{"compound": "Y₂NiZnO₆", "space_group": "R3̄", "system": "(112̄0) facet, film 10.9 angstroms in thickness", "method": "HSE06", "ionization potential (IP) [eV]": 7.31}
{"compound": "Mg₅AgZn₂", "space_group": "Fmmm", "system": "Cu_Zn defect, 1/8 substitution", "method": "r²SCAN+SOC", "remark": "doubtful: it includes the strain energy of another functional's geometry", "ΔE_sub [eV]": 0.00}
{"compound": "ScZr₂N₃", "space_group": "P3̄m1", "system": "(101̄0) facet, film 8.3 angstroms in thickness", "method": "TM", "DOS within ~0.2 eV of E_F [states/eV per atom]": 0.430}
{"compound": "Bi₄SnSiO₁₀", "space_group": "Cm", "method": "HSE06", "density [g/cm³]": 7.729, "mean nearest-neighbor separation [angstrom]": 1.934, "a [angstrom]": 5.566, "unit cell dimension b [angstrom]": 16.02, "lattice parameter c [angstrom]": 5.509, "∠(a, c) of the conventional cell [°]": 91.62}
{"compound": "AuZn2Ga", "space_group": "P4/mmm", "system": "(110) surface, 12.3 Å film", "method": "LDA", "E_vac − E_F [eV]": 4.63}
{"compound": "TiSnS₃Se", "space_group": "P3m1", "system": "neutral Vac_Ti defect (next to 3 S and 3 Se), 36-atom supercell, referenced to the pure elements", "method": "LDA", "remark": "doubtful: it includes the strain energy of another functional's geometry", "E_form [eV]": 5.21}
{"compound": "InGaAl₄P₆", "space_group": "P3m1", "system": "neutral Vac_Al defect (site 2 of 4), 36-atom supercell, referenced to the pure elements", "method": "PBEsol", "remark": "doubtful: the cell isn't fully relaxed", "E_form [eV]": 5.08}
{"compound": "Rb₂Ni₃S₄", "space_group": "Fmmm", "method": "PBEsol+DMFT", "largest long-lived d-shell local moment in the paramagnetic state [μ_B]": 0.025, "maximum instantaneous local moment of a d shell [μ_B]": 0.958}
{"compound": "Ba₈AgAs₅", "space_group": "I4̄", "system": "Ge_As defect (site 1 of 2), 5% Ge-doped", "method": "PBEsol", "remark": "doubtful: differences from other cells or methods may come from unequal k-meshes, smearings or other settings", "max. atomic spin moment m_s [μ_B]": 0.447}
{"compound": "Y₅Ag", "space_group": "P4/mmm", "system": "(110) facet, film 10.0 angstroms in thickness", "method": "HISS", "E_vac − E_F [eV]": 2.75}
{"compound": "Ag₈Ge", "space_group": "I4/mmm", "system": "(100) facet, film 17.2 angstroms in thickness", "method": "PBEsol", "DOS within ~0.2 eV of E_F [states/eV per atom]": 0.297}
{"compound": "Y2Sc4InN7", "space_group": "R-3m", "method": "HSE06", "calculated largest eigenvalue gap in the neighborhood of the Fermi level [eV]": 1.288, "calculated highest occupied to lowest unoccupied eigenvalue gap [eV]": 1.288}
{"compound": "Hf₃TiS₄Se₄", "space_group": "Cm", "system": "two-dimensional crystal, 1 monolayer", "method": "HSE06+D3", "calculated direct gap E_g,dir [eV]": 1.076}
{"compound": "AuAsTe", "space_group": "Pca2₁", "system": "two-dimensional crystal, number of layers: 2", "method": "v2-sregTM", "ionization potential (IP) [eV]": 4.77}
{"compound": "Ti₃Sn₂N₅", "space_group": "C2/m", "system": "(100) facet, film 5.0 angstroms in thickness", "method": "HSE06", "DOS within ~0.2 eV of E_F [states/eV per atom]": 0.079}
{"compound": "SrS3", "space_group": "Aea2", "system": "Lu substituting for Sr, 25% Lu", "method": "r²SCAN", "net spin magnetization integrated over the cell [μ_B]": 1, "max. atomic spin moment m_s [μ_B]": 0.247}
{"compound": "X1-Lu₂SiO₅", "system": "Y_Lu defect (site 2 of 2), 1/8 substitution", "method": "PBEsol", "a [angstrom]": 9.042, "unit cell dimension b [angstrom]": 6.639, "lattice parameter c [angstrom]": 6.610, "mean dopant–neighbour distance over the 7 closest atoms [angstrom]": 2.296, "relative variation of the volume per atom [%]": 0.173}
{"compound": "CoNi₄Cu", "space_group": "P4/mmm", "system": "(101) facet, film 4.8 angstroms in thickness", "method": "r²SCAN", "E_vac − E_F [eV]": 4.52}
{"compound": "Tl2PbI4", "space_group": "C2/m", "method": "PBEsol", "conduction-band effective mass [mₑ]": 0.36}
{"compound": "Zr₂SbP", "space_group": "P6₃/mmc", "system": "(112̄0) facet, film 7.6 angstroms in thickness", "method": "HSE06", "DOS within ~0.2 eV of E_F [states/eV per atom]": 0.402}
{"compound": "Th₄N₂Bi₂SO", "space_group": "C222", "method": "MACE-MPA-0 (machine-learned potential)", "isotropic aggregate V_S [km s⁻¹]": 1.488, "Debye temperature from elastic wave velocities [K]": 175.0}
{"compound": "Fe₁₀Si", "system": "slab model of the (100) surface, roughly 10 angstroms thick", "method": "PBEsol", "DOS within ~0.2 eV of E_F [states/eV per atom]": 0.985, "spin polarization ratio near the Fermi energy [%]": -14.07, "max. atomic spin moment m_s [μ_B]": 2.858}
{"compound": "Sn₄PtS₉Se", "space_group": "P3m1", "system": "neutral Sn_S defect (site 5 of 9), 45-atom supercell, referenced to the pure elements", "method": "r²SCAN+D3(BJ)-ATM+SOC", "remark": "doubtful: it includes the strain energy of another functional's geometry", "E_form [eV]": 2.39}
{"compound": "LaTiO₃", "space_group": "C2/m", "method": "PBEsol", "volume per atom [Å³/atom]": 14.8, "lab value": "LaTiO3 (Pm-3m): volume = 12.05 Å³/atom (diffraction)"}
{"compound": "Mg₂Sn₅", "space_group": "P4/mbm", "system": "Pb_Sn defect (site 1 of 2), 10% Pb-doped", "method": "r²SCAN", "remark": "doubtful: the cells may differ in a second way, such as a distortion that only some of them made, so their differences needn't come from the stated change", "mean dopant–neighbour distance over the 10 closest atoms [angstrom]": 3.236}
{"compound": "Pd₂AgS₃", "space_group": "P3̄m1", "system": "Te_S defect, 1/18 substitution", "method": "mBEEF", "remark": "doubtful: it includes the strain energy of another functional's geometry", "ΔE_sub [eV]": 0.12}
{"compound": "Y₆SbP₂S₃", "space_group": "P1̄", "system": "Se_S defect (site 2 of 2), 1/9 substitution", "method": "HSE06", "DOS within ~0.4 eV of E_F [states/eV per atom]": 0.269}
{"compound": "BaMnS₂O₈", "space_group": "R3̄", "system": "neutral Mnᵢ defect, simulation box of 36 atoms", "method": "r²SCAN", "remark": "doubtful: two programs disagree under PBEsol", "net spin magnetization integrated over the cell [μ_B]": 20}
{"compound": "TiRh₅", "space_group": "Cmmm", "system": "(100) facet, film 7.6 angstroms in thickness", "method": "PBEsol", "DOS within ~0.2 eV of E_F [states/eV per atom]": 1.349}
{"compound": "Sr₂PdNiAs₄", "space_group": "Amm2", "method": "vdW-DF3-opt2", "DOS within ~0.2 eV of E_F [states/eV per atom]": 0.372}
{"compound": "ZnSiN₂", "space_group": "R3m", "system": "neutral Siᵢ defect, simulation box of 28 atoms", "method": "DD-RSH-CAM", "calculated largest eigenvalue gap in the neighborhood of the Fermi level [eV]": 2.824, "calculated highest occupied to lowest unoccupied eigenvalue gap [eV]": 2.824}
{"compound": "MgCdGe", "space_group": "F-43m", "method": "PBEsol", "volume per atom [Å³/atom]": 21.7}